Calculated properties

At the r²SCAN level, rhombohedral SnGe4S3Te2 [R3m] (remark: doubtful: it includes the strain energy of another functional's geometry) shows a ΔE_f of -0.12 eV per atom.
According to SevenNet-l3i5+D3(BJ) (machine-learned potential), orthorhombic Cd5Se2STe2 [Imm2] has a ΔE_f of -0.49 eV per atom.
According to LDA, a 2D form of monoclinic TaSn3S4Se4 [Pm] (1 layer thick) (remark: doubtful: it includes the strain energy of another functional's geometry) has a ΔE_f of -0.50 eV per atom.
According to r²SCAN, Zr3Ni4As2Sb2 [I-42m] has a ΔE_f of -0.75 eV per atom.
At the WC level, orthorhombic Mg2ZnO3 [Cmmm] (remark: doubtful: it includes the strain energy of another functional's geometry) shows a ΔE_f of -2.41 eV per atom.
According to GGA-PBEsol, ZrSi2-type HfGe2 has a ΔE_f of -0.56 eV per atom.
At the MACE-MPA-0 (machine-learned potential) level, La2Pt2Pd4B [I4/mmm] shows a ΔE_f of -0.83 eV per atom.
At the MS0 level, monoclinic Sb2ScBiSe3Te3 [Pm] (remark: doubtful: it includes the strain energy of another functional's geometry) shows a ΔE_f of -0.55 eV per atom.
According to LDA, trigonal Hf2SnS6 [P-31m] (remark: doubtful: it includes the strain energy of another functional's geometry) has a ΔE_f of -1.24 eV per atom.
At the r²SCAN level, tetragonal Hf4PtPd [P4/mmm] shows a ΔE_f of -0.66 eV per atom.
According to mBEEF, RbCrSe2 [P-3m1] (remark: doubtful: it includes the strain energy of another functional's geometry) has a ΔE_f of -0.99 eV per atom.
According to optPBE-vdW, orthorhombic Fe5Pt4Ni [Pmmm] (remark: doubtful: it includes the strain energy of another functional's geometry) has a ΔE_f of -0.15 eV per atom.
According to PET-MAD-S 1.6 (machine-learned potential), trigonal HfV3In2C2 [P3m1] has a ΔE_f of -0.52 eV per atom.
At the MACE-MPA-0+D3(BJ) (machine-learned potential) level, monoclinic Ba2LaTaO6 [C2/m] shows a ΔE_f of -3.33 eV per atom.
At the GGA-PBEsol level, tetragonal YZn2Ga2 [P4/nmm] shows a ΔE_f of -0.48 eV per atom.
According to PET-OMat-S (machine-learned potential), monoclinic Ta3Mo [P21/m] has a ΔE_f of -0.10 eV per atom.
At the LDA level, monoclinic Sc3Se2S2 [C2/m] (remark: doubtful: it includes the strain energy of another functional's geometry) shows a ΔE_f of -1.97 eV per atom.
At the GGA-PBEsol level, tetragonal HfTaC2 [P4/nmm] shows a ΔE_f of -0.85 eV per atom.
According to HSE, orthorhombic Nb3V3C4 [Amm2] has a ΔE_f of -0.25 eV per atom.
At the r²SCAN+D3(BJ) level, monoclinic In2Sb2Te5S [Cm] shows a ΔE_f of -0.30 eV per atom.
At the vdW-DF2 level, monoclinic Ba2VSe4 [P21/m] (remark: doubtful: it includes the strain energy of another functional's geometry) shows a ΔE_f of -1.57 eV per atom.
According to r²SCAN+rVV10, rhombohedral YNi4GaAl2 [R-3m] has a ΔE_f of -0.51 eV per atom.
According to LDA, Hg2Mg3ZnSSe5 [Cm] (remark: doubtful: it includes the strain energy of another functional's geometry) has a ΔE_f of -0.81 eV per atom.
According to rVV10, a 2D form of tetragonal Pd5SnSe2 [I4/mmm] (1 layer thick) has a ΔE_f of -0.27 eV per atom.
According to GGA-PBEsol, Ni2In3 [P-3m1] has a ΔE_f of -0.20 eV per atom. When Ni2In3 (P-3m1) is measured, the formation enthalpy is -104 kJ/mol (at 298 K).
At the GGA-PBEsol level, orthorhombic SrZrO3 [Imma] shows a ΔE_f of -3.41 eV per atom. Experimentally, SrZrO3 (Pnma) has a formation enthalpy of -1778.2 kJ/mol (298 K).
According to GGA-PBEsol, hexagonal TaMnGe [P-62m] has a ΔE_f of -0.35 eV per atom.
At the r²SCAN+SOC level, monoclinic Ag2HgGeSSe3 [Cm] (remark: doubtful: it includes the strain energy of another functional's geometry) shows a ΔE_f of -0.26 eV per atom.
According to HSE, Sr2CuSi [R3m] (remark: doubtful: it includes the strain energy of another functional's geometry) has a ΔE_f of -0.30 eV per atom.
At the HSE level, cubic Zr3Au2Al [Fd-3m] (remark: doubtful: it includes the strain energy of another functional's geometry) shows a ΔE_f of -0.50 eV per atom.
At the PET-OMAD-S (machine-learned potential) level, Rb2NaP [P63/mmc] shows a ΔE_f of -0.23 eV per atom.
According to MACE-MPA-0 (machine-learned potential), rhombohedral Ni3Se2 [R32] has a ΔE_f of -0.25 eV per atom. When Ni3Se2 (R32) is measured, the formation enthalpy is -179.5 kJ/mol (298.15 K, direct reaction calorimetry).